Simulation summary

crystal & symmetry & system & measured & theory & remark & result \\
\hline
trigonal InNa₃Cl₆ & #163 & (0001) face, 12.4 Å thick layer & - & HSE06 & - & electron affinity 3.9 eV \\
Mo₄WS₈Se₂ & #8 & substitutional scandium on the molybdenum site (ScMo) (site 3 of 4), substituted fraction x = 1/12 & - & rVV10 & doubtful: it relaxed to a cell whose proportions differ from the given one's by over 8% & net spin moment of the cell 0.223 μB; largest spin moment on one atom 0.049 μB \\
MoNi3 & P63/mmc & (10-10) surface, 13.0 Å film & - & HSE06 & - & density of states within about 0.2 eV of the Fermi level 0.429 states/eV per atom \\
MgCdCuZn3O6 & P3 & - & - & SevenNet-0 (machine-learned potential) & - & transverse speed of sound in a polycrystal 2.319 km/s; elastic Debye temperature 332.1 K \\
vanadium aluminum carbide (V₂AlC) & #160 & (112̄0) face, 5.8 Å thick layer & - & PET-MAD-S 1.6 (machine-learned potential) & - & surface energy 3.0 J/m² \\
ordered Mg₀.₂Zn₀.₈Rh & #123 & (110) face, 8.5 Å thick layer & - & HISS & - & work function 4.7 eV \\
MgPb2S2Se & P3m1 & (11-20) surface, 8.1 Å film & - & WC & - & electron affinity 3.2 eV \\
SrSiAs2 & I-42d & (110) surface, 12.6 Å film & - & LDA & doubtful: it includes the strain energy of another functional's geometry & surface energy 0.7 J/m² \\
orthorhombic perovskite barium titanate & - & substitutional chromium on the titanium site (CrTi), substituted fraction x = 1/8 & undoped BaTiO3 (tetragonal, P4mm): band gap = 3.2 eV & HSE06 & doubtful & calculated widest gap near the Fermi level 2.539 eV \\
AlTaTiN & #187 & - & - & r2SCAN & - & density of states within about 0.2 eV of the Fermi level 0.385 states/eV per atom \\
NiPtF₂ & #166 & neutral native fluorine interstitial (Fᵢ), supercell size: 36 atoms & - & PBEsol & - & density of states within about 0.4 eV of the Fermi level 0.596 states/eV per atom; spin polarisation near the Fermi level -4.13 %; net spin moment of the cell 18.07 μB; largest spin moment on one atom 1.618 μB \\
Cd₄NaAs₃ & #166 & - & - & r2SCAN-L & - & density of states within about 0.4 eV of the Fermi level 0.067 states/eV per atom \\
nickel orthosilicate spinel & - & - & Ni2SiO4 (Pnma): ordered moment = 2.08 μB (for Ni, 2 K, neutron powder diffraction) & HLE17 & - & largest spin moment on one atom 1.596 μB \\
Ta₂Hf₂TeS₃Se₄ & #8 & - & - & r2SCAN+D3(BJ) & - & mean distance from S to its 3 nearest neighbours 2.497 Å; mean distance from Te to its 3 nearest neighbours 2.821 Å \\
Sn₄Pd₃IrCa₂ & #115 & substitutional scandium on the calcium site (ScCa), substituted fraction x = 1/8 & - & HSE06 & - & density of states within about 0.4 eV of the Fermi level 0.373 states/eV per atom \\
AlNb₂C MAX phase & #194 & substitutional oxygen on the carbon site (OC), substituted fraction x = 1/8 & - & SOGGA11 & - & density of states within about 0.4 eV of the Fermi level 0.395 states/eV per atom \\